{"formula": "Tl3InTiGeO10", "sg": "Pmc21", "xc": "HSE06", "volume [Å³/atom]": 12.2}
{"formula": "Ba2ScInSnO3", "sg": "P4/nmm", "xc": "r2SCAN", "volume [Å³/atom]": 20.8}
{"formula": "CsCa8Ga8GeTa3Si6O42", "sg": "P1, no. 1", "xc": "r2SCANh", "volume [Å³/atom]": 12.6}
{"formula": "RuAl6", "sg": "Cmcm, no. 63", "xc": "r2SCAN", "volume [Å³/atom]": 15.5}
{"formula": "NaTaSe2", "sg": "P63/mmc", "xc": "r2SCAN+rVV10", "volume [Å³/atom]": 19.9}
{"formula": "HfTi2Al2N2", "sg": "P-3m1", "xc": "r2SCAN", "volume [Å³/atom]": 13.3}
{"formula": "CdGeN2", "sg": "Pna21, no. 33", "xc": "r2SCAN+rVV10", "volume [Å³/atom]": 13.0}
{"formula": "RbAl2SbTe2", "sg": "P-4m2, no. 115", "xc": "optB86b-vdW", "volume [Å³/atom]": 32.9}
{"formula": "Cs2MgS3", "sg": "Cc", "xc": "r2SCAN+rVV10", "volume [Å³/atom]": 32.5}
{"formula": "löllingite (FeAs2)", "observed": "volume = 15.23 Å³/atom (diffraction)", "xc": "r2SCAN", "volume [Å³/atom]": 15.0}
{"formula": "Ba2In2Se5", "sg": "Pbca, no. 61", "observed": "volume = 30.57 Å³/atom (diffraction)", "xc": "r2SCAN+rVV10", "volume [Å³/atom]": 30.7}
{"formula": "Cr2Ti2O7", "sg": "Pc, no. 7", "xc": "r2SCAN+U", "volume [Å³/atom]": 10.2}